{"compound": "BeSiCS", "system": "sheet", "method": "PET-MAD-S 1.6 (machine-learned potential)", "formation energy [eV per atom]": 0.08}
{"compound": "GdAuAs", "space_group": "Pnma", "method": "PBE+U", "net magnetic moment [μB per atom]": 2.42}
{"compound": "Mo3VS4Se4", "space_group": "P3m1", "system": "ε_biax = +1% in the (0001) plane", "method": "DFT-LDA", "density of states within about 0.4 eV of the Fermi level [states/eV per atom]": 0.206, "spin polarisation near the Fermi level [%]": -6.58, "largest spin moment on one atom [μB]": 0.343}
{"compound": "rubidium tungsten bromide (Rb2WBr6)", "space_group": "Fm-3m", "measured": "volume = 32.06 Å³/atom (diffraction)", "method": "rev-vdW-DF2", "volume [Å³ per atom]": 30.9}
{"compound": "PbGeSi4N8", "space_group": "Pm", "method": "PET-OMat-S (machine-learned potential)", "volume [Å³ per atom]": 12.1}
{"compound": "In3PAsSb", "space_group": "P3m1", "method": "GGA-PBEsol", "volume [Å³ per atom]": 29.3}
{"compound": "cubic barium titanium oxide", "measured": "BaTiO3 (P4mm): formation enthalpy = -1659.8 kJ/mol (298 K)", "method": "GGA-PBEsol", "formation energy [eV per atom]": -3.22}
{"compound": "tungsten tantalum niobium carbide (WTaNbC3)", "space_group": "P3m1", "method": "MACE-MPA-0 (machine-learned potential)", "volume [Å³ per atom]": 11.0}